Computed values

Q: What does AM05 give for TaMo₃ in P2/m?
A: The calculated band gap is 0.00 eV.

As measured, InAs (F-43m) has a Knoop hardness of 3.8 GPa, a longitudinal speed of sound of 4.2 km/s, a transverse speed of sound of 2.35 km/s and a Debye temperature of 247 K (zinc blende).
Task: estimate the revPBE result for zinc-blende indium arsenide.
Answer: Vickers hardness (empirical estimate) 3.810 GPa, longitudinal speed of sound in a polycrystal 3.901 km/s, transverse speed of sound in a polycrystal 2.195 km/s and elastic Debye temperature 233.8 K